r2SCAN+rVV10 run on Cu4Pt5IrTe11I4 (space group C2/m) finished: bulk modulus B = 38 GPa
r2SCAN run on La2NiAg2 (space group I4/mmm) finished: total magnetic moment per atom = 0.0 μB/atom
r2SCAN run on NaMg6AlGe3O13(OH)F (space group P-1) finished: particle elongation (Gibbs–Wulff construction) = 1.04, equilibrium crystal shape (ECS) flatness = 4.34, largest {hkl} Wulff area fraction = 68 %, weighted surface energy γ̄ (Wulff shape) = 0.67 J m⁻², energy of formation for a particle 5 nanometres in size = -2.472 eV per atom
r2SCAN run on AcRhAsO (space group P4/nmm) finished: bulk modulus B = 95 GPa
r2SCAN+rVV10 run on Au5RuSb5BrF36 (space group P-1) finished: ρ = 5.68 g/cm³, cohesive energy (E_coh) = 3.43 eV per atom
r2SCAN+rVV10 run on Li3Zn4In2AlS10 (space group P1), (100) surface plane (remark: may be polar) finished: specific surface energy = 0.8 J m⁻²
HSE06, on the structure from r2SCAN+U run on Ni15VSi8O32 (space group R-3m) finished: optical dielectric constant ε_∞ calculated with HSE06 = 3.81
r2SCAN run on Na3PO3S (space group R3c), (11-20) surface plane finished: specific surface energy = 0.4 J m⁻²
r2SCAN run on Ba3SrSn2RuO10 (space group P4/nmm), (001) surface (remark: on (001), with the saddle 0.72 eV below the gas) finished: activation barrier E_a for dissociative adsorption of H2O(g) calculated with the r2SCAN functional = 0.00 eV
r2SCAN+D4 run on CuRhTe4 (space group P2/m) finished: ρ = 7.49 g/cm³, ΔE vs. competing phases = 10 meV atom⁻¹, total DOS at the Fermi energy = 0.32 per eV per atom
r2SCAN run on LaCuSe2 (space group P21/c) finished: ρ = 6.40 g/cm³, ΔE vs. competing phases = -17 meV atom⁻¹, cohesive energy (E_coh) = 4.76 eV per atom [measured: density 6.65 g/cm³ (monoclinic, X-ray)]
PBEsol run on Sm4RhSn4 (space group C2/m), (100) surface plane finished: specific surface energy = 1.1 J m⁻²
r2SCAN run on CsCl-type MgRh (space group Pm-3m) finished: total magnetic moment per atom = 0.0 μB/atom
r2SCAN run on RhPtGe2 (space group P21/m) finished: ρ = 11.69 g/cm³, ΔE vs. competing phases = -20 meV atom⁻¹, cohesive energy (E_coh) = 5.29 eV per atom, total DOS at the Fermi energy = 0.14 per eV per atom
r2SCAN run on BN (space group P63/mmc) finished: shear modulus of elasticity = 90 GPa, Young modulus = 219 GPa [measured: Young's modulus 33.73 GPa (α, ceramic, 298 K, hot-pressed, perpendicular to pressing direction); BN (zincblende, F-43m): shear modulus 410 GPa (ceramic, resonance ultrasound spectroscopy with micromechanics correction)]
r2SCAN run on Be3TaN3 (space group P-6m2) finished: formation energy = -1.2 eV per atom
r2SCAN+rVV10 run on Ir2Te3Se3 (space group R-3), (02-21) surface finished: work function = 5.0 eV
r2SCAN run on TaNb2Ga2C2 (space group P63/mmc), (10-10) surface plane finished: specific surface energy = 1.7 J m⁻²
r2SCAN run on Cu24Al7As (space group Pm-3m), (100) surface finished: specific surface energy = 1.6 J m⁻²
r2SCAN run on HfWN2 (space group P63/mmc), dilute O solute finished: E_sol(O_N) = -1.84 eV, solution energy of O on the N site at saturation = 2.60 eV, misfit volume of substitutional oxygen on the nitrogen sublattice = 0.7 Å³
HSE06 run on In2O3 (space group Pbcn) finished: calculated direct gap E_g^dir = 2.48 eV [measured: In2O3 (Ia-3): band gap 2.6 eV]
r2SCAN run on Sr2Pt2Al (space group Immm) finished: average volume per atom = 24 Å3/atom
r2SCAN run on Ca12Ga11Si12AsN36 (space group P1) finished: shear modulus of elasticity = 84 GPa, Young modulus = 216 GPa
r2SCAN+U run on Rb3MoO5 (space group I4/mcm) finished: average volume per atom = 20 Å3/atom
RPBE run on La2Y2NiBi3S (space group R3m), (01-18) surface plane finished: adsorption energy of atomic hydrogen at the GGA-RPBE level = -0.11 eV
r2SCAN run on CsRb2Sc2AlF12 (space group P-1) finished: ρ = 3.48 g/cm³, ΔE vs. competing phases = 19 meV atom⁻¹, cohesive energy (E_coh) = 5.14 eV per atom
r2SCAN+rVV10 run on Ga7AlO12 (space group R-3) finished: total magnetic moment per atom = 0.0 μB/atom
HSE06 run on In2Ti4O9 (space group P-1) finished: calculated E_gap = 1.7 eV
r2SCAN run on Lu7AgGe4O20 (space group P21/c) finished: average volume per atom = 13 Å3/atom
r2SCAN+rVV10 run on TlAgCd2S4 (space group P2221) finished: formation energy = -0.5 eV per atom
G0W0 with spin-orbit coupling run on RuSiAsP (space group Pnma) finished: calculated E_gap = 1.0 eV
HSE06 run on Ca2HfO4 (space group Pbam) finished: calculated E_gap = 5.5 eV